DFT results

At the HSE06 hybrid DFT level, monoclinic barium lanthanum niobium oxide (Ba2LaNbO6) (#12) (+1.5% shear strain between [010] and [100]) shows a calculated E_g (direct) of 4.735 eV, a strain energy E_s of 0.352 meV/atom and a σ_shear of 0.471 GPa.

According to HSEsol, cubic CSe2 (#205) (at 1 GPa) has a calculated E_g (direct) of 3.236 eV.

According to DD-r2SCANH, Cs2NaCoC6N6 (Fm-3m) (+3.6% biaxial strain in the (001) plane) has a calculated E_g (direct) of 9.955 eV.

According to HSE06 hybrid DFT, tetragonal lanthanum silver sulfide (La5AgS8) (#82) (+0.8% biaxial strain in the (100) plane) has a calculated E_g (direct) of 2.791 eV, a strain energy E_s of 0.670 meV/atom and a half-trace of the in-plane stress tensor (compression negative) of 0.901 GPa.

According to HSE06 hybrid DFT, rutile SnO2 (P42/mnm) (-0.8% uniaxial strain along [110]) has a calculated E_g (direct) of 2.975 eV, a strain energy E_s of 0.909 meV/atom and a uniaxial stress (+ tensile, − compressive) of -2.991 GPa. In experiments on unstrained SnO2 (P42/mnm), the band gap is 3.6 eV (300 K, optical).

At the HSE06 hybrid DFT level, tetragonal beryllium cadmium zinc selenide (Be2CdZn2Se5) (#119) shows a calculated E_g (direct) of 2.586 eV.

According to HSE06 hybrid DFT, Mg4ZnSeTe4 (Cm) has a calculated E_g (direct) of 2.937 eV.

At the HSE06 hybrid DFT level, tetragonal barium zirconium lead oxide (Ba2ZrPbO6) (#123) shows a calculated E_g (direct) of 2.166 eV.

At the HSE06 hybrid DFT level, CaGeAs2 (I-42d) shows a calculated E_g (direct) of 1.279 eV.

According to WC, wurtzite MgTe (P63mc) has a calculated E_g (direct) of 2.395 eV. Experimentally, it has a band gap of 3.49 eV (β, wurtzite, direct).

At the HSE06 hybrid DFT level, tetragonal sodium lithium zinc telluride (NaLiZnTe2) (#119) shows a calculated E_g (direct) of 2.175 eV.

At the r2SCAN meta-GGA level, monoclinic CdZrSi2O7 (#5) (-3% uniaxial strain along [100]) shows a calculated E_g (direct) of 4.476 eV.

According to DFT-LDA, rock-salt GaN (#225) has a calculated E_g (direct) of 3.216 eV. Experimentally, GaN (2H, P63mc) has a band gap of 3.4 eV.

According to HSE06+D3, triclinic C18H12N4 (#2) (-1.5% biaxial strain in the (001) plane) has a calculated E_g (direct) of 2.298 eV.

According to r2SCANh, trigonal In4Ga2P5As (#156) has a calculated E_g (direct) of 1.022 eV.

According to DD-RSH-CAM, rhombohedral cadmium zinc selenide (CdZn6Se7) (#160) has a calculated E_g (direct) of 2.209 eV.

At the GW (G0W0@PBEsol) level, Th3P4-type Hf3N4 (+1.5% biaxial strain in the (110) plane) shows a calculated E_g (direct) of 1.643 eV. In experiments on unstrained Hf3N4 (I-43d), the band gap is 2.05 eV (soft X-ray absorption and emission spectroscopy).

At the DFT-LDA level, Ge2ZnO2Cl2 (C2/m) shows a calculated E_g (direct) of 2.439 eV.

At the evGW0@PBEsol level, monoclinic Mg3SnSi2O8 (#12) (-2% biaxial strain in the (100) plane) shows a calculated E_g (direct) of 4.191 eV.

At the HSE06 hybrid DFT level, triclinic SrSbS4 (#2) (+3% biaxial strain in the (001) plane, other dimensions held) shows a calculated E_g (direct) of 1.934 eV.

At the DFT (PBEsol) level, tetragonal barium copper sulfide (BaCu2S2) (#139) shows a calculated E_g (direct) of 0.373 eV. In experiments on BaCu2S2 (α, Pnma), the band gap is 2.3 eV.

According to vdW-DF2, triclinic ordered Zn1.5Cd0.5GaNO2 (#1) has a calculated E_g (direct) of 0.958 eV.

According to HSE06 hybrid DFT, Ca4NiO6 (R-3c) has a calculated E_g (direct) of 2.913 eV.

At the DFT (PBEsol) level, MgIn2SiN4 (I-42m) shows a calculated E_g (direct) of 1.435 eV.

At the DD-RSH-CAM level, C8H24Ga2N2 (P21/c) shows a calculated E_g (direct) of 8.738 eV.

According to GW (G0W0@r2SCAN), triclinic Ag2AuI3Br2 (#2) (on the lattice of K2AuI3Br2) has a calculated E_g (direct) of 0.793 eV.

At the HSE06 hybrid DFT level, hexagonal potassium lutetium oxide (KLuO2) (#194) (at 10 GPa) shows a calculated E_g (direct) of 6.053 eV.

At the HSE06@PBE level, Sn5Ge3O8 (P4mm) (+1.5% biaxial strain in the (001) plane) shows a calculated E_g (direct) of 1.240 eV.

According to HSE06+D3, Sb2Ga2SSe5 (Cm) (-1.5% uniaxial strain along [001]) has a calculated E_g (direct) of 1.065 eV, a strain energy E_s of 1.169 meV/atom and a uniaxial stress (+ tensile, − compressive) of -0.934 GPa.

According to TASK, tetragonal calcium lead selenide (Ca3PbSe4) (#123) has a calculated E_g (direct) of 2.109 eV.

At the DD-r2SCANH level, monoclinic C13H11Br2N2Sb (#8) shows a calculated E_g (direct) of 4.260 eV.

According to LC-ωPBE, monoclinic C3H3BrN2Se3 (#11) has a calculated E_g (direct) of 6.980 eV.